Within PET-OMat-S (machine-learned potential), Fe<sub>4</sub>PtPdNi<sub>2</sub> (Pmm2) is found to have a lowest optical phonon frequency at Γ (imaginary shown as negative) of 98.98 cm-1.

Ti2YScO6 (P3m1) was studied in SevenNet-l3i5 (machine-learned potential), where its volume equals 11 Å³/atom.

Within optB88-vdW, NbTiSiGe (Pmmm) is found to have a mean density of states in a window of roughly ±0.2 eV centred on E<sub>F</sub> of 0.605 states/eV per atom and an average Fermi velocity of 4.697 10⁵ m/s.

Experiment gives Ni2Si (Pnma) a volume of 10.92 Å³/atom (diffraction). Within PBEsol, δ-dinickel silicide is found to have a volume of 11 Å³/atom.

Within TPSS, Ti<sub>4</sub>CN<sub>3</sub> (Cmmm) is found to have a computed band gap of 0.0 eV.

As measured, MgS (Fm-3m) has a volume of 17.61 Å³/atom (diffraction). wurtzite MgS (P63mc) was studied in PET-OMat-S (machine-learned potential), where its volume equals 23 Å³/atom.

In the lab, unstrained AlN (adamantine, P63mc) shows a band gap of 6.2 eV (300 K). Within PBE, wurtzite aluminum nitride (P6<sub>3</sub>mc) (on the lattice of GaN) is found to have a computed band gap of 3.6 eV.

MgZnSiO<sub>4</sub> (Imma) was studied in r²SCAN, where its lattice constant a equals 5.694 angstrom, its b equals 5.774 angstrom, its c-axis length equals 8.100 angstrom, its calculated density equals 4.533 g cm⁻³, its mean distance to the closest neighbouring atom equals 1.781 angstrom and its shortest center-to-vertex distance in the Mg coordination polyhedron equals 2.069 angstrom.

Within rev-vdW-DF2, MoTaSe<sub>4</sub> (P-6m2) is found to have a volume of 21 Å³/atom.

rammelsbergite (nickel diarsenide) (Pnnm) (+2.4% biaxial strain in the (001) plane, other dimensions held) was studied in rev-vdW-DF2, where its mean density of states in a window of roughly ±0.2 eV centred on E<sub>F</sub> equals 0.441 states/eV per atom, its E<sub>strain</sub> equals 15.38 meV/atom and its direction-averaged in-plane stress σ<sub>ip</sub> (positive for tension) equals 5.652 GPa.

Cd2SSe (P-4m2) (+1.5% biaxial strain in the (001) plane) was studied in PET-OMat-S (machine-learned potential), where its lowest optical phonon frequency at Γ (imaginary shown as negative) equals 49.66 cm-1.

ZnCd<sub>5</sub>Te<sub>6</sub> (P31m) (+2% biaxial strain in the (0001) plane) was studied in WC, where its volume equals 33 Å³/atom.

barium ditelluride (I4/mcm) (+2% biaxial strain in the (001) plane, other dimensions held) was studied in PET-OMAD-S (machine-learned potential) (remark: without LO-TO splitting), where its highest-frequency Γ mode without LO–TO splitting equals 170 cm-1.

tetragonal cesium superoxide (I4/mmm) (-1% biaxial strain in the (001) plane) was studied in PBEsol, where its mean density of states in a window of roughly ±0.2 eV centred on E<sub>F</sub> equals 2.170 states/eV per atom, its average Fermi velocity equals 1.039 10⁵ m/s, its E<sub>strain</sub> equals 0.864 meV/atom and its direction-averaged in-plane stress σ<sub>ip</sub> (positive for tension) equals -0.603 GPa.

Co<sub>2</sub>Ni<sub>2</sub>VSi<sub>3</sub> (Pm) was studied in SevenNet-l3i5 (machine-learned potential), where its volume equals 12 Å³/atom.

Within HSE06, ordered Cs<sub>0.5</sub>Rb<sub>0.5</sub>I (P4/mmm) is found to have a computed min. direct gap of 4.617 eV.